{"compound": "ScTeSe4", "space_group": "C2/m", "system": "sheet, 3 ML", "method": "mBEEF", "remark": "doubtful: the cells may differ in a second way, such as a distortion that only some of them made, so their differences needn't come from the stated change", "density of states within about 0.2 eV of the Fermi level [states/eV per atom]": 0.281}
{"compound": "Rh4P4SeS3", "space_group": "R3", "method": "PBEsol", "formation energy [eV/atom]": -0.8}
{"compound": "Cr2MoVN4(11-20) surface", "space_group": "P-6m2", "system": "6.9 Å thick film", "method": "r2SCAN", "remark": "doubtful", "net magnetic moment [μB/atom]": 0.7}
{"compound": "SnPtO4", "space_group": "C2/m", "system": "sheet, 1L nanosheet", "method": "rVV10", "formation energy [eV/atom]": -1.0}
{"compound": "CaHf3Pd12", "space_group": "P4/mmm", "system": "neutral Hf monovacancy (site 2 of 2), supercell of 32 atoms", "method": "r2SCAN", "mean outward shift of the defect site's first shell of neighbours [Å]": -0.036, "largest shift of a host atom [Å]": 0.164}
{"compound": "FeIrB(010) surface", "space_group": "Fdd2", "system": "9.7 Å thick film", "method": "PBEsol", "work function [eV]": 5.3}
{"compound": "TiPt2CuAl2", "space_group": "P2/m", "system": "substitutional Fe impurity at the Pt site (12-fold site), 1/12 substitution", "method": "r2SCAN", "lattice constant a [Å]": 4.665, "lattice constant b [Å]": 7.963, "lattice constant c [Å]": 5.266, "mean distance from the doped site to its 12 nearest neighbours [Å]": 2.818, "change in volume per atom [%]": -0.003}
{"compound": "La2Ir4ZnGe3", "space_group": "P-4m2", "system": "substitutional Hg impurity at the Zn site, 1/4 substitution", "method": "HSE06", "substitution energy [eV]": 1.3}
{"compound": "Y2Sc3AlN6", "space_group": "C2", "system": "Mg substituting for Sc (site 2 of 3), 1 in 12", "method": "PET-OMAD-S (machine-learned potential)", "substitution energy [eV]": 2.7}
{"compound": "ordered BaPd3Ga0.5Al0.5(11-20) surface", "space_group": "R-3", "system": "6.6 Å thick film", "method": "HISS", "work function [eV]": 3.5}
{"compound": "CoSeS", "space_group": "P213", "method": "PBEsol", "formation energy [eV/atom]": -0.4}
{"compound": "ordered Rb0.8K0.2I", "space_group": "Immm", "system": "neutral I monovacancy (site 1 of 3), supercell of 30 atoms", "method": "PBEsol", "remark": "doubtful: the moment doesn't fit the electron count, so bands are partly filled on this k-mesh", "calculated widest gap near the Fermi level [eV]": 3.208, "calculated gap between filled and empty levels [eV]": 0.000}
{"compound": "CdAl2Te4", "space_group": "P-42m", "system": "neutral He interstitial defect, pure-element reservoirs, 28-atom supercell", "method": "r²SCAN+D3(BJ)-ATM", "formation energy [eV]": 0.5}
{"compound": "RbSc5Te8", "space_group": "C2/m", "method": "SOGGA", "remark": "doubtful: the gap is so narrow that the bands may be inverted", "hole mass (harmonic mean over directions) [m_e]": 0.219}
{"compound": "Ba2AgIn2", "space_group": "C2/m", "method": "r2SCAN", "lattice constant a [Å]": 12.86, "lattice constant b [Å]": 5.311, "lattice constant c [Å]": 10.30}
{"compound": "Ir3CoSi2", "space_group": "Pmc21", "system": "(110) surface, 6.9 Å film", "method": "PBEsol", "calculated band gap [eV]": 0.0}
{"compound": "Cu2ZnI4", "space_group": "I-42m", "system": "substitutional Cd impurity at the Cu site, 1/10 substitution", "method": "r2SCAN", "calculated widest gap near the Fermi level [eV]": 1.200, "calculated gap between filled and empty levels [eV]": 0.341, "measured": "Cu2ZnI4 (I-42m): band gap = 3.1 eV (film, optical absorption)"}
{"compound": "Mg3HfNi4", "space_group": "P4/mmm", "method": "r2SCAN", "formation energy [eV/atom]": -0.2}
{"compound": "IrCo3Te8", "space_group": "C2/m", "system": "sheet, 2 ML", "method": "r2SCAN", "work function [eV]": 5.0}
{"compound": "ScAsO4", "space_group": "Cmcm", "method": "HSE06", "calculated band gap [eV]": 4.9}
{"compound": "NbRuGe(11-20) surface", "space_group": "P-6m2", "system": "6.4 Å thick film", "method": "r²SCAN+D3(BJ)+SOC", "work function [eV]": 4.5}
{"compound": "CoPTe", "space_group": "Pca21", "system": "(010) surface, 5.8 Å film", "method": "LAK", "ionization energy [eV]": 5.1}
{"compound": "SrRuSi3", "space_group": "I4mm", "method": "HISS", "density of states within about 0.4 eV of the Fermi level [states/eV per atom]": 0.391}
{"compound": "CdSnPSb", "space_group": "P1", "method": "r2SCAN", "lattice constant a [Å]": 6.256, "lattice constant b [Å]": 6.256, "lattice constant c [Å]": 7.467}
{"compound": "CdAl4SbAs3Se", "space_group": "Pm", "method": "MACE-MPA-0 (machine-learned potential)", "formation energy [eV/atom]": -0.4}
{"compound": "LaPtInGa2", "space_group": "P4/nmm", "system": "neutral Pt antisite on the La site, pure-element reservoirs, 30-atom supercell", "method": "r²SCAN+SOC", "remark": "doubtful: it includes the strain energy of another functional's geometry", "formation energy [eV]": 4.2}
{"compound": "Hf2ZrS4Se2", "space_group": "C2", "system": "sheet, 3 ML", "method": "HSEsol", "calculated smallest direct gap [eV]": 2.072}
{"compound": "Cd2OS", "space_group": "Cm", "system": "neutral S monovacancy (site 1 of 2), supercell of 32 atoms", "method": "HSE06", "mean outward shift of the defect site's first shell of neighbours [Å]": -0.265, "largest shift of a host atom [Å]": 0.600}
{"compound": "CdSe", "space_group": "Fm-3m", "system": "substitutional Fe impurity at the Cd site, 1/16 substitution", "method": "PBEsol", "density of states within about 0.4 eV of the Fermi level [states/eV per atom]": 0.292, "spin polarisation near the Fermi level [%]": -28.53, "net spin moment of the cell [μB]": 4.665, "largest spin moment on one atom [μB]": 3.453}
{"compound": "La2Pt4ZnGa3", "space_group": "P-4m2", "system": "neutral La-on-Ga antisite (5-fold site), 30-atom cell", "method": "r2SCAN", "density of states within about 0.4 eV of the Fermi level [states/eV per atom]": 0.592}
{"compound": "ordered Sr0.375Ca0.625", "space_group": "Cmmm", "system": "substitutional Na impurity at the Ca site (site 2 of 3), 1/20 substitution", "method": "PBEsol", "density of states within about 0.4 eV of the Fermi level [states/eV per atom]": 1.245}
{"compound": "GeCr2VSe6", "space_group": "R3", "system": "neutral vanadium monovacancy, pure-element reservoirs, 40-atom supercell", "method": "HSE06", "remark": "doubtful: it includes the strain energy of another functional's geometry", "formation energy [eV]": 3.0}